First-principles data

* kesterite Cu2ZnSnSe4, shear strain of +4.5% between the [100] and [001] directions: HSEsol computed minimum direct energy gap 0.604 eV; vs observed: unstrained Cu2ZnSnSe4 (tetragonal (kesterite or stannite), I-4): band gap 0.95 eV (300 K, spectroscopic ellipsometry)
* Cs2MgGe [Cmcm]: DFT-HSE06 formation enthalpy -0.1 eV per atom
* Nb6InGa [No. 200], -1.2% axial strain in the [111] direction: PET-OMAD-S (machine-learned potential) V/N 18 Å3/atom
* Sb3AsS6 [P21/m]: PET-OMat-S (machine-learned potential) (remark: doubtful: it includes the strain energy of another functional's geometry) formation enthalpy -0.2 eV per atom
* MgSb4O8 [No. 2], constrained to the MgBi4O8 lattice: r2SCAN+D3(BJ) electron effective mass m* 0.93 m_e
* Al5GaAs5Se [P1]: PET-OMat-S (machine-learned potential) lowest zone-centre optic mode frequency (negative when imaginary) 60.36 1/cm
* MgBe2Zn2S5 [No. 160], (10-10) in-plane biaxial strain of -1%: DFT-HSE06 computed minimum direct energy gap 4.057 eV, E_strain 2.057 meV atom⁻¹, mean biaxial stress (tension positive) -1.470 GPa
* RuIrNi2Al4 [No. 25]: DFT (LDA) (remark: doubtful: it includes the strain energy of another functional's geometry) formation enthalpy -0.7 eV per atom
* W2Nb2CN [No. 156]: DFT-PBEsol V/N 13 Å3/atom
* MgHg2Zn2Te5 [No. 160], R3m site ordering, fraction of unlike pairs = 29%: PET-OMat-S (machine-learned potential) formation enthalpy -0.4 eV per atom
* Ti4AuAl3 [No. 123]: r2SCAN+SOC DOS within ~0.2 eV of E_F 0.845 states/eV per atom
* Ta2Nb3Au [Cmmm]: OFR2 computed band gap 0.0 eV